First-principles data

Sr2YTaO6 (strontium yttrium tantalum oxide) (I4/m, No. 87) by r2SCAN meta-GGA -> mean atomic volume 14.1 Å3/atom; vs measured: Sr2YTaO6 (P21/c): volume = 14.04 Å³/atom (293 K, diffraction)
intermetallic MgCoGa (Cmcm, No. 63), (010) surface plane by r2SCAN meta-GGA -> work function 4.02 eV
intermetallic HfMnAl (Amm2, No. 38) by r2SCAN meta-GGA -> mean atomic volume 16.5 Å3/atom
Li2Nd3In4 (Amm2) by r2SCAN meta-GGA -> rigidity modulus 28 GPa, tensile modulus 71 GPa
Al2SbP (P-4m2) by r2SCAN meta-GGA -> rigidity modulus 40 GPa, tensile modulus 102 GPa
Mg3Se2S (P-3m1, No. 164) by r2SCAN meta-GGA -> magnetization M 0.00 μB per atom
tetragonal AgInS2 by HSE06 hybrid DFT -> computed E_g 1.47 eV; vs measured: band gap = 1.87 eV (chalcopyrite, 300 K)
CsCdAs (cesium cadmium arsenide) (P4/nmm, No. 129) by AFQMC on cohesion (against r2SCAN+rVV10) -> cohesive energy correction ΔE_coh from AFQMC -0.19 eV atom⁻¹
C2SF6 (P21/m, No. 11) by r2SCAN+rVV10 -> magnetization M 0.00 μB per atom
Cu2GaBS4 (I-4) by r2SCAN+rVV10 -> mean atomic volume 16.1 Å3/atom
intermetallic Y2FeRh3 (P63/mmc, No. 194), (10-10) surface plane by r2SCAN meta-GGA -> work function 3.33 eV
ScPd2Si2 (scandium palladium silicide) (I4/mmm, No. 139), (114) surface plane by r2SCAN meta-GGA -> surface energy per unit area 1.47 J/m²
CdCr2Se3S (Imm2, No. 44) by r2SCAN meta-GGA -> largest local moment 2.88 μB, saturation magnetic polarisation J_s 0.46 T, energy of the lowest non-ferromagnetic order relative to the ferromagnetic state 14 meV per magnetic atom
intermetallic TiMnPt2 (P4/mmm, No. 123), (111) surface plane by r2SCAN meta-GGA -> work function 4.49 eV
Ge5Si11 (P1), (313) surface by r2SCAN meta-GGA (remark: may be polar) -> surface energy per unit area 1.58 J/m²
CuScSeS (C2/m) by r2SCAN meta-GGA -> E_form -1.39 eV atom⁻¹
Fe21O23 (iron oxide) (P1, No. 1) by r2SCAN+U+rVV10 -> largest local moment 3.93 μB, saturation magnetic polarisation J_s 0.00 T, energy of the lowest non-ferromagnetic order relative to the ferromagnetic state -46 meV per magnetic atom
Sb2(SeO3)2(SeO4) (C2/c, No. 15) by HSE06 hybrid DFT -> mean atomic volume 17.4 Å3/atom
LaTi2Rh2 (I4/mmm), (103) surface by r2SCAN meta-GGA -> surface energy per unit area 1.54 J/m²
Mg2VCl6 (magnesium vanadium chloride) (C2/m, No. 12) by r2SCAN+U+rVV10 -> mean atomic volume 22.0 Å3/atom
PbP2S6 (R3) by HSE06, with r2SCAN's spin-orbit correction -> computed energy gap of the cell's light-absorbing material 1.05 eV
GeI2Cl2 (C2/c, No. 15) by r2SCAN+rVV10 -> rigidity modulus 4 GPa, tensile modulus 11 GPa
rock-salt RbF (Fm-3m, No. 225), without spin polarization by r2SCAN meta-GGA -> mean atomic volume 22.4 Å3/atom; vs measured: RbF (Fm-3m): volume = 22.43 Å³/atom (diffraction)
paratellurite (TeO2) by r2SCAN+rVV10 -> computed E_g 3.43 eV; vs measured: band gap = 3.58 eV (powder, 295 K, diffuse reflectance)